crystal; symmetry; case; functional; remark; result; measured
MgCrSi; C2; -; PBE; doubtful: it includes the strain energy of another functional's geometry; formation enthalpy 0.2 eV/atom; -
TaSbO5; Amm2; -; LDA; -; electron band mass 0.47 mₑ; -
GeBiSbS4; I-4m2; -; RPBE; -; volume 26 Å³ per atom; -
Mg4ZrN4; P-43m; +1% biaxial strain in the (001) plane; rVV10; -; computed bandgap energy 2.3 eV; -
Ti2MnCN2; P3m1; -; PBE; -; "D(E) averaged from about 0.2 eV below to about 0.2 eV above EF 0.533 states/eV per atom; electron spin polarization in an energy window around EF -3.20 %; highest spin moment of any atom 1.821 μ_B"; -
Pd2Pt4Ge3; Amm2; on the lattice of Pt4Ni2Ge3; PBE; -; computed bandgap energy 0.0 eV; -
cubic zirconium dioxide; Fm-3m; -; PBEsol; without LO-TO splitting; highest-frequency Γ mode without LO–TO splitting 566 cm⁻¹; ZrO2 (monoclinic, P21/c): highest zone-centre phonon 753 cm⁻¹ (powder, Raman spectroscopy)
potassium hexachloroniobate(V); P21; -; revPBE; doubtful: it includes the strain energy of another functional's geometry; formation enthalpy -1.4 eV/atom; -